First-principles data

Compound	Space group	Method	Cell volume per atom [Å^3/atom]	lab value
C5H6IN3O2	P2_12_12_1, orthorhombic	r2SCAN+D3(BJ)	12.1	volume 12.28 Å³/atom (173 K, diffraction)